Computed values

Formula; Symmetry; Method; K0 [GPa]; experimental value
Sn3Te2; P21/m; MACE-MPA-0 (machine-learned potential); 31; -
Zn2Hg2Se2TeS; R3m; SevenNet-l3i5 (machine-learned potential); 45; -
In2AuNi2; P3m1; MACE-MPA-0 (machine-learned potential); 102; -
Pd; Fm-3m; WC; 206; bulk modulus = 195 GPa (corrected for zero-point effects)
PdPtSi2; Pmc21; MACE-MPA-0 (machine-learned potential); 166; -
Zn4Se2STe; Pm; Stillinger-Weber (force field); 79; -
W2TaTi; Cmm2; EAM (force field); 204; -
NbWO4; Cmmm; PET-MAD-S 1.6 (machine-learned potential); 254; -
Rb8Se3S; Pm-3m; PBE; 14; -
PbSb2O6-type SrSb2O6; P-31m; r²SCAN+rVV10; 106; -
Sn3AgCd2Sc3; Amm2; SevenNet-0 (machine-learned potential); 67; -
CoIrGeSi; P21; SevenNet-l3i5 (machine-learned potential); 164; -
Ni3Co5Ge5Si3; Pm; SevenNet-0 (machine-learned potential); 161; -
SnZn2SiO6; R3; PBEsol; 216; -
Ga3Nb3N8; P-6; SevenNet-l3i5 (machine-learned potential); 131; -
In3ScO6; R3; PBEsol; 171; -
Pd2SeO; Fmmm; MACE-MPA-0 (machine-learned potential); 101; -
ZnCdO2; P3m1; r²SCAN+D4; 123; -
LaCaNaI6; P312; PBE; 16; -
BiInSb6Te12; Pm; PET-OMat-S+D3(BJ) (machine-learned potential); 32; -
cubic TiSrO3; Pm-3m; PBE; 169; bulk modulus = 168.6 GPa (pulse-echo ultrasonics at ambient conditions)
Hf2PbSrSi6O18; P312; SevenNet-0 (machine-learned potential); 99; -
BN; P-6m2; r²SCAN+rVV10; 146; BN (cubic, F-43m): bulk modulus = 387 GPa
Ag8NaK3S6; Cm; PET-OMAD-S (machine-learned potential); 35; -
Al5Ag; C2/m; EAM (force field); 91; -
MoWS2Te2; P-6m2; rev-vdW-DF2; 51; -
Pd5PtGe3; Amm2; MACE-MPA-0 (machine-learned potential); 160; -
anatase-type ZrO2; I41/amd; r2SCAN; 186; ZrO2 (P21/c): bulk modulus = 159 GPa (powder, 298 K, synchrotron X-ray diffraction under hydrostatic pressure)
GaScO3; R32; MACE-MPA-0+D3(BJ) (machine-learned potential); 185; -
Pb6Te2SSe3; Cm; PBE; 25; -
ReWNbS6; Cm; MACE-MPA-0+D3(BJ) (machine-learned potential); 58; -
In5P3Sb2; Imm2; PET-OMAD-S (machine-learned potential); 53; -